Simulation summary

PBEsol run on alpha-Ga2O3 (R-3c), (0001) surface, 9.0 Å film finished: IP = 6.9 eV
PBEsol run on Cu2Na3F5(110) slab (I4/mmm), 4.8 Å film finished: IP = 4.1 eV
PBEsol run on In4GaP3Sb2 (R3m), (11-20) surface, 4.3 Å film finished: IP = 5.2 eV
rSCAN run on orthorhombic calcium chloride(001) slab (Pnnm), 6.2 Å film finished: IP = 6.9 eV
PBE run on GaAl2P2As (Imm2), (010) surface, 17.8 Å film finished: IP = 5.3 eV
PBE run on zinc blende cadmium(II) oxide(110) slab, 14.6 Å film finished: IP = 5.7 eV
HSE06@PBE run on sphalerite-type cadmium telluride(110) slab, 7.0 Å film finished: IP = 5.7 eV; vs measured: ionisation energy = 5.78 eV ((110) face)
PBEsol run on Ge3STe2(010) slab (Cm), 4.0 Å film finished: IP = 4.7 eV
r2SCAN run on wurtzite indium(III) nitride(10-10) slab (P63mc), 6.1 Å film finished: IP = 5.3 eV
LDA run on In5P4As(100) slab (I-4m2), 4.2 Å film finished: IP = 5.5 eV
r2SCAN run on zinc blende gallium antimonide(110) slab (F-43m), 8.6 Å film finished: IP = 4.7 eV; vs measured: ionisation energy = 4.76 eV (single crystal, (110) face, photoelectric threshold)
r2SCAN run on Hg5S3Te2 (R3m), (11-20) surface, 4.4 Å film finished: IP = 5.5 eV
PBE run on wurtzite zinc telluride(10-10) slab, 14.8 Å film finished: IP = 4.9 eV; vs measured: ZnTe (cubic): ionisation energy = 5.76 eV (298 K, photoelectric threshold)
PBEsol run on vacancy-ordered double perovskite rubidium hexabromostannate(111) slab (Fm-3m), 6.1 Å film finished: IP = 6.4 eV
PBE run on AlGaNAs(11-20) slab (P3m1), 7.1 Å film finished: IP = 4.9 eV
PBE+D3(BJ) run on Bi2Te3 (bismuth(III) telluride) (R-3m), 2D form, 2 layers finished: IP = 5.0 eV; vs measured: Bi2Te3 (R-3m): ionisation energy = 5.3 eV (photoemission threshold)